First-principles data

orthorhombic sodium bismuth sulfide [Fdd2, No. 43], (0 1 0) slab, film thickness 8.7 Å
functional: HSE06@PBE
calculated smallest direct gap: 1.325 eV
lab value: NaBiS2 (alloy, Fm-3m): band gap 1.4 eV (nanostructure, optical absorption)

Sc3InN4 [R-3m], (11-20) surface, 8.1 Å film
functional: DFT (PBE)
electron affinity: 3.19 eV

tetragonal Fe2CoAl [P4/mmm, No. 123], point defect N_{i}⁰, pure-element reservoirs, 32-atom supercell
functional: DFT (PBE)
formation energy: -0.52 eV

tetragonal LaScGe [I4/mmm, No. 139], (1 0 0) slab, film thickness 6.5 Å
functional: DFT (PBEsol)
density of states within about 0.2 eV of the Fermi level: 1.575 states/eV per atom

orthorhombic Ni2SiGe [Pmc21, No. 26]
functional: PET-OMat-S (machine-learned potential)
bulk modulus: 148 GPa

Pb3Bi2Sb4Te12, 2D sheet
functional: r2SCAN meta-GGA
remark: doubtful: the cell and its end members may not have kept one structure
energy of mixing from PbBi2Te4 and PbSb2Te4 as such sheets: -0.989 meV/atom

Ag [Fm-3m], (311) surface, 12.5 Å film
functional: RPBE+D3
density of states within about 0.2 eV of the Fermi level: 0.261 states/eV per atom

orthorhombic Mg3CdF8 [Cmcm, No. 63], point defect Li_{Mg} (site 2 of 2), site fraction 1/6
functional: DFT (PBEsol)
remark: doubtful
net spin moment of the cell: 0.341 μB
largest spin moment on one atom: 0.118 μB